DFT results

MgTiN₂ (R-3m) by r²SCAN → V/N 9.8 Å3/atom
ZnV3O8 (Iba2) by r2SCAN+U → V/N 12.3 Å3/atom [expt.: volume = 12.44 Å³/atom (diffraction)]
CuHg₂BS₄ (I-4) by r²SCAN → V/N 19.2 Å3/atom
AlTiTaO6 (Pc) by r²SCAN → V/N 10.3 Å3/atom
osarsite (OsAsS) (P21/c) by r²SCAN → V/N 16.4 Å3/atom
MgI₂·2H₂O (C2/m) by r2SCAN+rVV10 → V/N 17.2 Å3/atom
Cu₃Ru₄O₁₂ (Im-3) by r²SCAN → V/N 10.4 Å3/atom
Ag₂SiF₆ (silver fluosilicate) (C2/m) by r²SCAN → V/N 13.0 Å3/atom
Sc₂SnO₂ (I4/mmm) by r²SCAN → V/N 17.1 Å3/atom
Mg₂MnGa₃ (Cmcm) by r²SCAN → V/N 16.9 Å3/atom
Zr2Ru5Si3 (Cmc21) by r²SCAN → V/N 14.8 Å3/atom
Dy4NiAl (F-43m) by r²SCAN → V/N 24.5 Å3/atom
Cr8O21 (P-1) by r2SCAN+U → V/N 14.0 Å3/atom
Al₄SnO₈ (C2/m) by r²SCAN → V/N 10.6 Å3/atom
Pt₂S₃ (platinum sesquisulfide) (Pmmn) by rev-vdW-DF2 → V/N 20.9 Å3/atom
CaCuP (P6₃/mmc) by r²SCAN → V/N 18.3 Å3/atom
Eu₃CdO (Pm-3m) by r²SCAN → V/N 25.6 Å3/atom
Mn5Fe3 (Cmmm) by r²SCAN → V/N 12.7 Å3/atom
Chevrel-phase NaMo₆Se₈ by r²SCAN → V/N 21.4 Å3/atom [expt.: volume = 20.66 Å³/atom (300 K, diffraction)]
La₁₂Co₆Tl (Im-3) by r²SCAN → V/N 27.9 Å3/atom
yavapaiite-type BaTi(PO₄)₂ by r2SCAN+rVV10 → V/N 13.6 Å3/atom
Pd₅TlAs (P4/mmm) by GGA-PBEsol → V/N 16.1 Å3/atom
Sc₃CoP₂ (Pnma) by r²SCAN → V/N 16.7 Å3/atom
CoNi₆Al (P4/mmm) by r²SCAN → V/N 10.8 Å3/atom